Computed values

crystal & symmetry & case & theory & remark & result & measured \\
\hline
CdHgMn2S4 & P3m1, trigonal & - & HSE06 & not the ground state & calculated band gap Eg 1.3 eV & - \\
ordered Si0.5Ge0.5 & P-6m2, hexagonal & external pressure of 2 GPa & HSE06 & - & calculated lowest direct band-gap energy E_dir 0.902 eV & - \\
Cs2PbGeBr6 & P4/mmm & - & PET-MAD-S 1.6 (machine-learned potential) & - & V/N 38 Å3/atom & - \\
TaIrO4 & P21/c & - & PBE & doubtful: the gap is so narrow that the bands may be inverted & effective mass of electrons 0.97 m0 & - \\
YAg2P2 & I4/mmm, tetragonal & - & r2SCAN & - & formation energy -0.5 eV per atom & - \\
GeSi5C5Sn & Pm & -1% biaxial strain in the (001) plane & PBE+D3(BJ) & - & average DOS within approximately ±0.4 eV of the Fermi level 0.116 states/eV per atom; energy difference ΔE with respect to the unstrained lattice 2.784 meV atom⁻¹; direction-averaged in-plane stress σip (positive for tension) -3.343 GPa & - \\
Pb2MnN2 & I4/mmm, tetragonal & - & LDA & - & net magnetization 0.6 μB/atom & - \\
In5Al2PAs6 & Imm2, orthorhombic & - & PBEsol & doubtful: the gap is so narrow that the bands may be inverted & hole conductivity effective mass (directional harmonic mean) 0.055 m0 & - \\
ZnSiN2 (zinc silicon nitride) & P-6m2, hexagonal & - & PBE & - & GH 58.28 GPa; E_VRH 157.8 GPa; elastic constant C11 245.2 GPa; elastic constant C12 186.1 GPa; elastic constant C13 134.9 GPa; elastic constant C33 231.1 GPa & - \\
NbO2 (niobium dioxide) & C2/m, monoclinic & (100) plane strained biaxially by -1.2% & WC & - & V/N 13 Å3/atom & unstrained NbO2 (I41/a): volume = 11.71 Å³/atom (diffraction) \\
CuCrO2 & C2/m & at 20 GPa & PBEsol & - & V/N 9 Å3/atom & CuCrO2 (R-3m) at ambient pressure: volume = 10.91 Å³/atom (diffraction) \\
Mn (manganese metal) & Fmmm, orthorhombic & - & vdW-DF2 & - & net magnetization 0.0 μB/atom & - \\
YCu2InO4 & C2/m, monoclinic & - & PBEsol & - & average Y-site bond length (6 nearest neighbors) 2.261 Å & - \\
W2Se3S & Cm & +3% biaxial strain in the (100) plane, other dimensions held & PBE+D3(BJ) & - & hole conductivity effective mass (directional harmonic mean) 0.701 m0; energy difference ΔE with respect to the unstrained lattice 25.48 meV atom⁻¹; direction-averaged in-plane stress σip (positive for tension) 6.739 GPa & - \\
TaMo5 & P2/m, monoclinic & - & PET-OMAD-S (machine-learned potential) & - & V/N 16 Å3/atom & - \\
ordered In1.5Ga0.5O3 & R3, rhombohedral & (0001)-plane biaxial strain: +3%, cell clamped out of plane & PBE & - & direction-averaged in-plane stress σip (positive for tension) 10.71 GPa & - \\
BaLa3P3S & P-6m2, hexagonal & - & PBE & - & calculated band gap Eg 0.9 eV & - \\
ordered Hf0.5Zr0.5O2 & Cmmm, orthorhombic & - & GLLB-SC & - & hole conductivity effective mass (directional harmonic mean) 2.354 m0 & - \\
CdZnS2 & P3m1 & - & Stillinger-Weber (force field) & - & V/N 22 Å3/atom & - \\
SnPBr & P3m1, trigonal & - & LDA & doubtful: the cell is unstable against strain in DFT & elastic constant C11 83.75 GPa; elastic constant C12 46.06 GPa; elastic constant C13 20.52 GPa; elastic constant C33 34.55 GPa; elastic constant C44 -6.14 GPa & - \\
Li2TaAsO6 & R-3, rhombohedral & - & PBEsol & - & formation energy -2.2 eV per atom & - \\
cubic ScPb2TaO6 & Fm-3m & - & PBE0 & - & calculated band gap Eg 4.8 eV & - \\
wurtzite zinc(II) oxide & P63mc, hexagonal & - & PBE & - & incompressibility 129 GPa & bulk modulus = 142.6 GPa (wurtzite) \\
chalcopyrite-type zinc tin phosphide & - & - & PBE & - & hole conductivity effective mass (directional harmonic mean) 0.155 m0 & - \\
Li2NbBiO6 & R3 & -0.8% uniaxial strain along [1-100] & PBEsol & - & V/N 12 Å3/atom & - \\
ReO3-type tungsten(VI) oxide & - & - & PET-MAD-S 1.6 (machine-learned potential) & - & elastic-constant Debye temperature TD 568.0 K & WO3 (phase not stated): Debye temperature = 380 K (1 to 55 K, calorimetric, heat capacity) \\
Sn3SSe5 & R3, rhombohedral & (0001) plane strained biaxially by +1.5% & PBE+D3(BJ) & - & lattice parameter a 6.701 Å; unit-cell edge length c 17.62 Å; ρ 5.694 g cm⁻³; average nearest-neighbor distance ⟨dNN⟩ 2.686 Å; d_min(Sn–first shell) 2.625 Å; maximum first-shell bond length around tin 2.752 Å & - \\
6H-silicon carbide & - & shear strain of +3.6% between the [11-20] and [0001] directions & PBE+D3 & - & calculated band gap Eg 1.9 eV & unstrained SiC (6H, P63mc): band gap = 2.86 eV (300 K) \\
Nb3Mn3Al2 & R3m & - & PBE & - & formation energy -0.1 eV per atom & - \\
Sn3GeSi2N8 & Pm, monoclinic & under uniaxial strain of +1% in the [001] direction & PBE & - & effective mass of electrons 0.23 m0 & - \\
Al3AsSb2 & Imm2, orthorhombic & - & PET-OMAD-S (machine-learned potential) & - & wavenumber of the lowest-lying optical phonon at the Brillouin zone centre (negative if imaginary) 64.08 cm-1 & - \\
w-indium(III) nitride & - & - & MACE-MPA-0+D3(BJ) (machine-learned potential) & - & V/N 16 Å3/atom & volume = 15.39 Å³/atom (diffraction) \\